First-principles data

Li5US5 [#12] by r2SCAN -> minimum optical phonon frequency at q = 0 73 cm⁻¹
spinel CoRh$_2$O$_4$ by r2SCAN -> G-modulus 63 GPa, E 170 GPa
trigonal TiV$_2$C$_3$ (01$\bar{1}$2) [P$\bar{3}$m1, trigonal] by PBEsol -> surface energy γ 1.62 J m-2
tetragonal NiGe$_3$P$_4$ [I$\bar{4}$2m, tetragonal] by r2SCAN -> density ρ 4.41 g/cm^3, signed distance to the hull of all other phases (positive above) 7 meV/atom, cohesive energy per atom 3.90 eV atom⁻¹, DOS at E$_F$ 0.01 per eV per atom
monoclinic In$_4$Te$_7$Se$_3$ [P2/m, monoclinic] by MPB, on r2SCAN+rVV10 with the gap of HSE06 -> smallest centre-to-centre separation of a waveguide pair at λ = 1550 nm 876 nm
monoclinic AgSbS$_2$ [C2/c, monoclinic], temperature: 300 by Boltzmann equation in PET-OMat, on a structure that the potential relaxed and DFT didn't -> proportion of lattice thermal conductivity due to interband phonon tunnelling at 300 K (Boltzmann transport, machine-learned interatomic potential) 31.50 %, 4ph share of the total scattering rate of heat-carrying phonons at 300 K (phonon BTE with an ML potential) 23.0 %, phonon mean free path at which the normalized cumulative κ$_L$ reaches 0.5 (BTE with an MLFF, T = 300 K) 8.7 nm, phonon thermal conductivity along a at 300 K from the BTE with MLIP force constants 0.57 W/(m·K), MLIP-based phonon thermal conductivity in the b direction at 300 K from Boltzmann transport theory 0.46 W/(m·K), κ$_L$,c(300 K) from MLIP + phonon BTE 0.51 W/(m·K) [measured: AgSbS2 (alloy, Fm-3m): thermal conductivity = 0.4 W/(m K) (300 K); AgSbS2 (phase not stated): thermal conductivity = 0.5 W/(m K) (298 K)]
PtSeS [R3m] by HSE06 -> electron complexity factor (HSE06) 3.9, HSE06 electron effective mass along the lightest direction 0.43 m0, largest principal electron effective mass (HSE06) 0.56 m0, minimum vertical separation between the two lowest conduction bands near the CBM (HSE06) 1.42 eV, assured electron complexity factor (HSE06) 3.7, assured conduction-band density of states effective mass at the HSE06 level 1.04 m0
NbRe2B [Cmcm] by r2SCAN -> cell volume per atom 13.1 Å3/atom
tetragonal Bi$_2$OSe$_2$ [P4/nmm, tetragonal], carriers: holes by PBEsol, with the gap widened to HSE06's -> ion-clamped dielectric constant (E$_g$ increased to the HSE06 value) 17.3, static relative permittivity ε$_r$ with the bandgap opened to match HSE06 107.0
hexagonal MoCrC$_2$ (10$\bar{1}$0) [P$\bar{6}$m2, hexagonal], no spin by r2SCAN -> surface energy γ 2.81 J m-2
orthorhombic Sn$_{16}$O$_{31}$ [Fmm2, orthorhombic], gap: G0W0, wavelength: 589, thickness: 500 by r2SCAN with independent particles and G0W0's gap, at 589 nm -> index of refraction at λ = 589 nm (if hν is below the direct bandgap) 2.28, birefringence at 589 nm (if below the direct band gap) 0.233
monoclinic CsHgScSe$_3$ [P2$_1$/m, monoclinic] by HSEsol -> cell volume per atom 29.6 Å3/atom
tetragonal Ag$_2$MgGeS$_4$ [I$\bar{4}$, tetragonal] by r2SCAN -> net magnetic moment μ 0.00 Bohr magnetons per atom
SrLaTiN3 [C2/c] by r2SCAN -> G-modulus 50 GPa, E 129 GPa
NdSb5O12 [R-3m] by r2SCAN -> density ρ 6.26 g/cm^3, signed distance to the hull of all other phases (positive above) -7 meV/atom
monoclinic TiNb$_6$V$_4$O$_{14}$ [C2/c, monoclinic], gap: HSE06, wavelength: 589, thickness: 500 by an independent-particle absorption spectrum (r2SCAN+U, shifted to HSE06's gap) -> theoretical blueshift of the optical absorption onset from the electronic band gap 0.01 eV, optical constant n at 589 nm 3.81, refractive-index anisotropy at 589 nm 1.953